Calculated properties

MnPd10 in C2/m / WC / net moment: 0.47 μB/atom
ordered Cs0.5Na0.5Br in P4/nmm, #129 / HSE12s / volume: 39.2 Å³/atom
Sc6SnGeSe4 in C2/m / HSE06 (remark: doubtful: it includes the strain energy of another functional's geometry) / energy of formation: -1.44 eV/atom
Cu2CrSe4 in Aem2, #39 / rev-vdW-DF2 / net moment: 0.12 μB/atom
BaGe2 in I4/mmm / PBEsol / bulk modulus: 50 GPa
ordered Ta4CoAl0.5Ga0.5 in P422, #89, under biaxial strain of -3% in the (001) plane / r2SCAN / lattice constant a: 6.051 Å / lattice constant c: 5.106 Å / density: 14.76 g/cm³ / mean distance to the nearest neighbour: 2.536 Å / shortest distance from Ga to its first shell of neighbours: 2.553 Å / longest distance from Ga to its first shell of neighbours: 2.694 Å
Ti4CoS8 in C2/m, #12 / r2SCAN / density of states within about 0.4 eV of the Fermi level: 0.378 states/eV per atom / spin polarisation near the Fermi level: -22.96 % / largest spin moment on one atom: 1.840 μB
CrSn2TaO8 in Immm, #71 / r2SCAN / mean electron mass: 0.82 m_e
Zr2Co3NiSi4 in C222, #21 / SevenNet-l3i5 (machine-learned potential) / bulk modulus: 185 GPa
Zn2SbPO6 in Cmcm, #63 / HSE06 (remark: doubtful: it includes the strain energy of another functional's geometry) / energy of formation: -1.85 eV/atom
ScLu2TaO7 in Cmcm, #63 / MACE-MPA-0 (machine-learned potential) / shear modulus (Hill average): 93.04 GPa / Young's modulus (Hill average): 237.3 GPa / Poisson's ratio (Hill average): 0.275 / longitudinal speed of sound in a polycrystal: 6.006 km/s / transverse speed of sound in a polycrystal: 3.344 km/s / elastic Debye temperature: 478.0 K
ZrTa2S2Se4 in P3m1, #156 / r2SCAN+rVV10 / theoretical band gap: 0.00 eV
MgTaAu6 in P4/mmm, #123 / HSE06 / lowest optical phonon at the zone centre (negative if imaginary): 44.95 cm⁻¹
Co8TiMn3Ga4 in Pm-3m, #221 / LDA (remark: doubtful: it includes the strain energy of another functional's geometry) / energy of formation: -0.32 eV/atom
W5Ge3 in I4/mcm, #140, under biaxial strain of -3% in the (001) plane / SG4 / theoretical band gap: 0.00 eV
CoIn2 in Fddd / PBEsol / volume: 17.7 Å³/atom; vs expt.: volume = 18.46 Å³/atom (diffraction)